Computed values

Compound & Space group & Case & Functional & Remark & Result & experiment \\
\hline
Si2CGe & Fmm2, no. 42 & (100) surface plane, 7.0 Å film & r2SCAN & - & CBM depth below vacuum 4.29 eV & - \\
Ni3Ca2As4 & P4mm, no. 99 & Ge_As center (5-fold site), 1 in 16 & HSE06 & - & density of states N(E) averaged over approximately EF ± 0.4 eV 0.361 states/eV per atom & - \\
BiKSe2 & R3m, no. 160 & - & PBEsol+D3(BJ) & - & average electron effective mass 0.17 mₑ & - \\
TiZrO4 & P21, no. 4 & (001) surface plane, 15.3 Å film & PBEsol & - & theoretical VBM–CBM gap 2.42 eV & bulk TiZrO4 (alloy, Pbcn): band gap 3.65 eV (diffuse reflectance at room temperature) \\
V3S5 & P1, no. 1 & - & PBEsol+DMFT & - & largest persistent d-electron local moment in the paramagnet 2.276 Bohr magnetons; max. instantaneous d moment 2.611 Bohr magnetons & - \\
PtMo4Ta5 & P4/mmm, no. 123 & (110) surface plane, 4.6 Å film & r2SCAN+SOC & - & theoretical VBM–CBM gap 0.00 eV & - \\
Ir8Hf & I4/mmm, no. 139 & - & r2SCAN+SOC & doubtful: it includes the strain energy of another functional's geometry & formation enthalpy -0.28 eV per atom & - \\
La5BaSb6 & C2/m, no. 12 & - & HSEsol & - & density of states N(E) averaged over approximately EF ± 0.4 eV 0.449 states/eV per atom & - \\
Ni5Pt6Mo & Immm, no. 71 & (001) surface plane, 5.7 Å film & PBEsol & doubtful & magnetic moment 0.13 μB per atom & - \\
Ba3Si2As4 & C2/c, no. 15 & (001) surface plane, 12.9 Å film & r2SCAN+D4 & - & CBM depth below vacuum 2.79 eV & - \\
Ga2Ag2S3O & C2, no. 5 & - & PBEsol & - & average electron effective mass 0.14 mₑ & - \\
SnCu2Te3 & Cm, no. 8 & Pt_Sn center, 1 in 5 & HSE06 & - & density of states N(E) averaged over approximately EF ± 0.4 eV 0.229 states/eV per atom & - \\